## La₂OSb [P4/nmm]
phonons alone in r2SCAN, at 300 K results
mean free path of electrons at 300 K: 5.2 nm

## BPSi₂ [Pna2₁], (120) surface
r2SCAN meta-GGA results
ionization potential: 5.0 eV

## B₆GaO₁₈Sr₆Y [R3̄]
HSE06 hybrid DFT results
volume: 12 Å³ per atom

## Ca₄O₉Ta₂ [P3̄c1]
a calculation of effective masses (r2SCAN on HSE06's structure, without spin-orbit coupling) results
distance from the electrons' edge to the other spin's: 0.00 eV
electrons' distance to the next band at their edge: 0.26 eV
holes' least distance to the next band, among the states near their edge: 0.00 eV
hole mass in the lightest direction: 20.09 mₑ
distance from the holes' edge to the other spin's: 0.00 eV
holes' distance to the next band at their edge: 0.05 eV

## rock-salt MnO [Fm-3m], temperature: 300
HSE06 hybrid DFT results
remark: without scattering by spins
lattice thermal conductivity in its best direction at 300 K by the Boltzmann equation in HSE06: 12.81 W/(m K)
mean lattice thermal conductivity with one isotope of each element at 300 K by the Boltzmann equation in HSE06: 12.82 W/(m K)
lattice thermal conductivity along a at 300 K by the Boltzmann equation in HSE06: 12.81 W/(m K)
lattice thermal conductivity along b at 300 K by the Boltzmann equation in HSE06: 12.81 W/(m K)
lattice thermal conductivity along c at 300 K by the Boltzmann equation in HSE06: 12.81 W/(m K)
measured: thermal conductivity = 0.1 W/(cm K), or 10 W/(m K) (single crystal, 310 K, Verneuil-grown, unannealed)

## ordered Li₃Ta₀.₅Nb₀.₅Te₄ [P4̄m2]
r2SCAN meta-GGA results
bulk modulus: 8 GPa

## BiScTe₃ [R3m]
HSE06 hybrid DFT results
formation energy: -0.8 eV per atom

## Ta4Co2N [Fd-3m]
r2SCAN meta-GGA results
largest atomic moment: 1.34 μB
magnetisation: 0.36 T
size of the spin polarisation at Fermi level: 59 %
lead of parallel spins over the best other order: 61 meV per magnetic atom

## vanadium(IV) oxyfluoride (VOF₂) [I4cm]
PBE0 results
net magnetic moment: 0.0 μB per atom

## Cu₂La₃Sn₃ [Cmcm]
r2SCAN meta-GGA results
bulk modulus: 66 GPa

## BeS₄Y₅ [I4/m]
r2SCAN meta-GGA results
bulk modulus: 85 GPa

## As₃Rb₄ [Cmcm]
r2SCAN+rVV10 results
theoretical band gap: 0.3 eV

## lithium nitride hydride (Li₄NH) [I4₁/a]
HSE06 hybrid DFT results
volume: 9 Å³ per atom
measured: volume = 9.79 Å³/atom (293 K, diffraction)

## ZrV2O4 [Cmmm], temperature: 300, mass of: Zr, mass: 47.9
Boltzmann equation in r2SCAN+U, with Zr's mass set to 47.9 results
remark: without scattering by spins
mean lattice thermal conductivity at 300 K by the Boltzmann equation in r2SCAN+U, with one element's mass changed: 17.20 W/(m K)
lattice thermal conductivity in its best direction at 300 K by the Boltzmann equation in r2SCAN+U, with one element's mass changed: 28.84 W/(m K)
lattice thermal conductivity in its worst direction at 300 K by the Boltzmann equation in r2SCAN+U, with one element's mass changed: 10.60 W/(m K)
ratio of the best direction's lattice thermal conductivity to the worst's at 300 K by the Boltzmann equation in r2SCAN+U, with one element's mass changed: 2.72
mean lattice thermal conductivity with one isotope of each element at 300 K by the Boltzmann equation in r2SCAN+U, with one element's mass changed: 17.31 W/(m K)
lattice thermal conductivity along a at 300 K by the Boltzmann equation in r2SCAN+U, with one element's mass changed: 10.60 W/(m K)

## Na2CoGeO4 [Pmn21]
r2SCAN+U results
shear modulus: 16 GPa
Young's modulus: 45 GPa

## Ag₃KSeTe [C2/m]
HSE06 hybrid DFT results
theoretical least direct gap: 0.82 eV

## CoRuSc [Imma]
G0W0 from r2SCAN results
lifetime of electrons at 2 eV by G0W0: 5.8 fs
inelastic mean free path of electrons at 2 eV by G0W0: 1.3 nm
inelastic mean free path of electrons at 5 eV by G0W0: 0.5 nm
lifetime of holes at 2 eV by G0W0: 4.3 fs
inelastic mean free path of holes at 2 eV by G0W0: 1.3 nm

## ordered In₀.₇₅Al₀.₂₅P [P4̄3m]
PBEsol, with the gap widened to HSE06's results
electronic permittivity with the gap widened to HSE06's: 8.6
static permittivity with the gap widened to HSE06's: 11.4

## Sc₂Si [Cmcm]
r2SCAN meta-GGA results
net magnetic moment: 0.0 μB per atom

## SbSiTe3 [R-3]
r2SCAN+rVV10 results
formation energy: -0.1 eV per atom

## BaSrMgP2 [Cmc21]
r2SCAN+rVV10 results
bulk modulus: 42 GPa

## B₃CrMn [Cmcm], (101) surface
r2SCAN meta-GGA results
work function: 4.9 eV

## Ga₃IrTi₂ [P6₃/mmc]
r2SCAN meta-GGA results
formation energy: -0.7 eV per atom

## Mg(BF4)F [C2/c]
Boltzmann equation in the hybrid HSE06 results
mean width of the phonons, as a share of their frequency, at 300 K by the Boltzmann equation in HSE06: 14.55 %

## Cd₄NaP₃ [R3̄m]
r2SCAN+rVV10 results
density: 5.25 g/cm³
energy above competing phases: -6 meV/atom
cohesive energy: 2.39 eV/atom

## CF₂Ho₂ [P3̄m1]
BSE on r2SCAN results
linear dichroism of the C K edge: 1.68 Mb
depth of the C K edge's first peak under the conduction band by the Bethe-Salpeter equation: -2.6 eV

## Bi₃In₃Zr₁₀ [P6̄2m]
r2SCAN meta-GGA results
volume: 23 Å³ per atom

## niobium iron antimonide half-Heusler
r2SCAN+rVV10 results
static dielectric constant: 40

## GePo₂Y₃ [P3̄m1]
r2SCAN meta-GGA results
net magnetic moment: 0.0 μB per atom

## In₃La₂Rh₄ [Cmce]
phonons alone in r2SCAN, at 300 K results
mean free path of electrons at 300 K in r2SCAN: 4.3 nm

## CdMg₂S₃ [Cmc2₁], temperature: 600, bands: hse06, carriers: electrons, doping: 19
r2SCAN's bands fitted to HSE06's (with spin-orbit coupling) results
band gap of the bands used, in HSE06 with spin-orbit coupling: 3.72 eV

## I₃IrTe₆ [R3̄c], temperature: 600, bands: hse06, carriers: holes, doping: 19
strained cells' levels (r2SCAN, without spin-orbit coupling) results
holes' deformation potential: 1.6 eV